Calculated properties

Y4SeO2 in R-3m
functional: PBEsol
lowest optical phonon at the zone centre (negative if imaginary): 67.99 cm⁻¹

cubic Co2FeAl in Fm-3m, No. 225, +0.8% biaxial strain parallel to (110)
functional: PBEsol
density of states within about 0.2 eV of the Fermi level: 0.280 states/eV per atom
mean Fermi velocity: 6.054 10⁵ m/s
spin polarisation near the Fermi level: 52.55 %
largest spin moment on one atom: 2.701 μB
magnetocrystalline anisotropy (positive for an easy axis): -0.006 meV/atom
magnetocrystalline anisotropy per volume (positive for an easy axis): -0.085 MJ/m³
measured: CoFe0.5Al0.5 (Pm-3m): ordered moment = 2.68 μB (film, 10 nm, for Fe, 300 K, XMCD sum rules)

rhombohedral CIN in R3m, No. 160
functional: rVV10
bulk modulus: 15 GPa

hexagonal Co7Pd in P-6m2, No. 187, +0.5% biaxial strain parallel to (10-10)
functional: PBEsol
lattice constant c: 4.057 Å
density: 9.690 g/cm³
mean distance to the nearest neighbour: 2.463 Å
shortest distance from Co to its first shell of neighbours: 2.422 Å
longest distance from Co to its first shell of neighbours: 2.623 Å
strain normal to the (10-10) plane: -0.399 %

tetragonal HgSnSTe in I-4m2, No. 119
functional: PBEsol
remark: doubtful: two programs disagree under PBEsol
extinction coefficient at 589 nm: 3.887

MgHg2ZnTe4 in R3m, R3m order with 20% unlike pairs
functional: PBEsol
volume: 32.6 Å³/atom

cubic K3SF in Pm-3m, No. 221
functional: DSH
onset of strong absorption (10 per μm): 5.265 eV
reflectance at 589 nm: 6.774 %
refractive index at 589 nm: 1.704
extinction coefficient at 589 nm: 0.000
refractive index at 193 nm: 2.241
extinction coefficient at 193 nm: 0.581

tetragonal ordered Mo0.5W0.5O3 in P4mm, No. 99, -3% biaxial strain parallel to (001)
functional: vdW-DF
volume: 15.4 Å³/atom

tetragonal LiAgSnN2 in P-4m2, No. 115
functional: SevenNet-l3i5 (machine-learned potential)
volume: 14.5 Å³/atom

PbGe3Se2Te2 in Fmm2
functional: PBEsol
volume: 26.8 Å³/atom

cubic Os3Al in Fm-3m, No. 225
functional: PET-OMat-S (machine-learned potential)
volume: 14.4 Å³/atom

orthorhombic NaCuIn2Se4 in Aem2, No. 39
functional: r2SCAN
remark: doubtful: the gap is so narrow that the bands may be inverted
hole mass (harmonic mean over directions): 1.016 m_e

BaCdPt in P4/nmm
functional: SOGGA
volume: 25.7 Å³/atom

tetragonal ZrMn2Zn3 in P4/mmm, No. 123, -2% biaxial strain parallel to (001)
functional: r2SCAN
lattice constant a: 3.056 Å
lattice constant c: 9.923 Å
density: 7.117 g/cm³
mean distance to the nearest neighbour: 2.683 Å
shortest distance from Zn to its first shell of neighbours: 2.636 Å
longest distance from Zn to its first shell of neighbours: 3.056 Å

tetragonal Ti7Cu in I4/mmm, No. 139
functional: r2SCAN
volume: 16.5 Å³/atom

ilmenite-type zinc tin trioxide
functional: PBEsol
computed smallest direct gap: 1.464 eV
measured: optical gap = 3.7 eV (at an unstated temperature, by optical absorption)